formula	space group	system	experiment	functional	remark	mean atomic volume [Å3/atom]
face-centered cubic Al	-	-	volume = 16.60 Å³/atom (diffraction)	LDA	-	15.9
Sn2Fe3Mn3	P-6m2	+1.5% (0001) biaxial strain	-	MACE-MPA-0 (machine-learned potential)	-	14.7
ordered CuCd0.5Zn0.5O2	P4/mmm	-	-	AM05	-	10.4
CdCr6Ge	Pm-3	-	-	MACE-MPA-0 (machine-learned potential)	-	12.9
SbAlPAs	Cc	-	-	PET-OMat-S (machine-learned potential)	doubtful: it relaxed to a cell whose proportions differ from the given one's by over 8%	24.2
AlGaInSb3	P3m1	-	-	PBEsol	-	30.8
InScO3	Cm	-	-	MACE-MPA-0 (machine-learned potential)	-	13.0
CdSiAs2	R3m	-	-	PET-MAD-S 1.6 (machine-learned potential)	-	25.0
Nb5MoC3P3	P3m1	-	-	r2SCAN	-	13.4
Sn2Si3CGe4	R3m	at 6 GPa	-	PET-OMAD-S (machine-learned potential)	-	20.0
rock-salt ZnO	Fm-3m	-1% uniaxial strain along [110]	unstrained ZnO (P63mc): volume = 11.80 Å³/atom (diffraction)	PBEsol	-	9.7
Zr2HfGeO8	I-4	+1% (001) biaxial strain	-	PBEsol	-	11.0
YLaO3	P3m1	-	-	PBE	-	15.2
MgTe	F-43m	-	MgTe (P63mc): volume = 33.00 Å³/atom (diffraction)	AM05	-	33.8
MnAs2O6	P-31m	uniaxially strained by -0.8% along [11-20]	-	SevenNet-0 (machine-learned potential)	-	11.0
MoCu	P4/nmm	-	-	PET-OMat-S (machine-learned potential)	-	14.1